Task: estimate the PBE+D3(BJ) result for rhombohedral magnesium germanium nitride (MgGeN2) (R-3m, No. 166).
Answer: lowest optical phonon at the zone centre (negative if imaginary) 223.9 cm⁻¹

Task: estimate the PET-OMat-S (machine-learned potential) result for rhombohedral V3S2 (R32, No. 155).
Answer: bulk modulus 136 GPa

Q: What does DFT-LDA give for trigonal GeSSe (P3m1, No. 156) (-1.5% uniaxial deformation along [0001])?
A: The volume is 19.8 Å³/atom.

Q: What does DFT (PBEsol) give for cubic disodium oxide (Na2O) (Fm-3m, No. 225) (-1% uniaxial deformation along [001])?
A: The lowest optical phonon at the zone centre (negative if imaginary) is 238.7 cm⁻¹, the mean lattice thermal conductivity at 300 K is 8.387 W/(m K), the lattice thermal conductivity across the c axis at 300 K is 8.501 W/(m K), the lattice thermal conductivity along the c axis at 300 K is 8.160 W/(m K) and the mean lattice thermal conductivity at 300 K with a single isotope of each element is 8.388 W/(m K).

Q: What does DFT (PBEsol) give for tetragonal AlRuTi2 (P4/mmm, No. 123)?
A: The bulk modulus is 161 GPa.

Task: estimate the DFT (PBEsol) result for rock-salt BaS (Fm-3m) (remark: without LO-TO splitting).
Answer: highest zone-center phonon frequency 147 cm-1
In the lab, it shows a highest zone-centre phonon of 150 cm⁻¹ (infrared reflection TO mode).

Task: estimate the HSE06@PBE result for trigonal Al2InP3 (P3m1, No. 156).
Answer: calculated smallest direct gap 2.741 eV

Task: estimate the RPBE result for cubic trilithium antimonide.
Answer: volume 18.2 Å³/atom
Experiment gives Li3Sb (Fm-3m) a volume of 17.75 Å³/atom (diffraction).

Task: estimate the DFT (PBEsol) result for Ti2CSn MAX phase (P6_3/mmc, No. 194).
Answer: resistivity from phonons at 300 K (in the basal plane) 10.91 μΩ cm, resistivity from phonons at 300 K (along c) 25.09 μΩ cm, electron-phonon coupling constant λ 0.248 and electrons' mean free path at 300 K 10.56 nm

Task: estimate the DFT (PBEsol) result for cubic aluminium (Al) (Fm-3m, No. 225) (under 6 GPa pressure).
Answer: bulk modulus 109 GPa
In experiments on Al (Fm-3m) at ambient pressure, the bulk modulus is 75 GPa (adiabatic).

Task: estimate the GW (G0W0@PBE) result for cubic thallous chloride (TlCl) (Fm-3m, No. 225).
Answer: calculated smallest direct gap 3.961 eV
Measurements on TlCl (CsCl structure, Pm-3m) find a smallest direct gap of 3.41 eV (4.2 K, X6+ to X6-).

Q: What does r2SCAN meta-GGA give for tetragonal metallic lead (Pb) (I4_1/amd, No. 141)?
A: The volume is 31.9 Å³/atom.
As measured, Pb (Fm-3m) has a volume of 30.33 Å³/atom (diffraction).

Task: estimate the PBE0 result for β-silver(I) iodide (P6_3mc, No. 186) (under 1 GPa pressure).
Answer: calculated smallest direct gap 2.719 eV
Experimentally, AgI (P63mc) at ambient pressure has a band gap of 2.8 eV.

Task: estimate the r2SCAN meta-GGA result for rocksalt hafnium mononitride (Fm-3m, No. 225).
Answer: density of states within about 0.2 eV of the Fermi level 0.300 states/eV per atom, mean Fermi velocity 11.06 10⁵ m/s, Drude plasma energy (mean over directions) 9.329 eV and resistivity times mean free path, ρλ (mean over directions) 6.589 10⁻¹⁶ Ω m²
As measured, HfN (Fm-3m) has a plasma energy of 8.09 eV (film, 295 K, Drude-Lorentz fit to published optical spectra).

Q: What does r2SCAN meta-GGA give for fcc calcium metal (Fm-3m, No. 225) (-1% (111) biaxial strain)?
A: The volume is 42.5 Å³/atom.
As measured, unstrained Ca (Fm-3m) has a volume of 43.63 Å³/atom (299 K, diffraction).

Q: What does GW (G0W0@PBE) give for fluorite CdF2 (Fm-3m)?
A: The calculated band gap is 5.43 eV.
Measurements on it find a band gap of 8.0 eV (approximate).